HfZr3Se8 (P-3m1), ultrathin sheet, 2 ML
functional: rev-vdW-DF2
average electron effective mass: 0.33 m0

PdPtTeSeS2, sheet
functional: MACE-MPA-0 (machine-learned potential)
E_mix (reference: PdPtSe2S2 and PdPtTe2S2 sheets of the same type): -5.403 meV/atom

RhCo2 (Immm), (010) surface, 9.0 Å film
functional: DFT (PBEsol)
N(E) within ~0.2 eV of E_F: 1.477 states/eV per atom
spin polarization ratio near the Fermi energy: -54.78 %
highest spin moment of any atom: 1.962 μB

2H delafossite copper aluminum oxide, neutral Cu-site vacancy, 32 atoms/cell
functional: DFT (PBE)
remark: doubtful
calculated max. energy gap near E_F: 2.173 eV

BaCoNiAs2 (I-4m2), (100) surface, 6.1 Å film
functional: DFT (PBE)
N(E) within ~0.2 eV of E_F: 0.546 states/eV per atom
highest spin moment of any atom: 0.005 μB

hexagonal lithium iodide
functional: DFT (PBE)
calculated max. energy gap near E_F: 4.380 eV
calculated HOMO-LUMO gap: 4.380 eV
expt.: LiI (P63mc): optical gap 6.12 eV (film, exciton spectrum)

WMo5 (100) surface (C2/m), 11.5 Å thick film
functional: DFT (PBEsol)
N(E) within ~0.2 eV of E_F: 0.764 states/eV per atom

Ru2CoCu (Pmmm)
functional: SevenNet-l3i5 (machine-learned potential)
bulk modulus B: 236 GPa

HZO (P2_1)
functional: DFT (LDA)
formation enthalpy: -3.96 eV/atom

K2Bi3Pb (R-3m)
functional: DFT (LDA)
remark: doubtful: it includes the strain energy of another functional's geometry
formation enthalpy: -0.33 eV/atom

ScGe2SbTe5 (P3m1), neutral Sb-site vacancy, 36 atoms/cell
functional: rVV10
remark: doubtful
total spin magnetic moment of the cell: 0.488 μB
highest spin moment of any atom: 0.038 μB

Zn6SeTe5 (100) surface (C2), 6.4 Å thick film
functional: DFT (r2SCAN)
remark: doubtful: it includes the strain energy of another functional's geometry
surface formation energy: 0.34 J/m²

L12 MnZn3 (Pm-3m)
functional: optB86b-vdW
remark: not the ground state
N(E) within ~0.2 eV of E_F: 0.592 states/eV per atom
Fermi-surface average of v_F: 4.691 10⁵ m/s
spin polarization ratio near the Fermi energy: -26.20 %
highest spin moment of any atom: 2.780 μB
expt.: MnZn3 (α): ordered moment 2.5 μB (for Mn, neutron diffraction)

α-ScHO2 (Pnma)
functional: DFT (PBE)
formation enthalpy: -2.62 eV/atom
expt.: ScHO2 (orthorhombic): formation enthalpy -1093.3 kJ/mol (298 K)

L12 Ag3Au (Pm-3m)
functional: WC
formation enthalpy: -0.04 eV/atom

YIn2AlO6 (R3)
functional: DFT (PBE)
remark: doubtful: it includes the strain energy of another functional's geometry
Y3AlO6–In3AlO6 mixing energy (R3 endmembers as reference): 8.884 meV/atom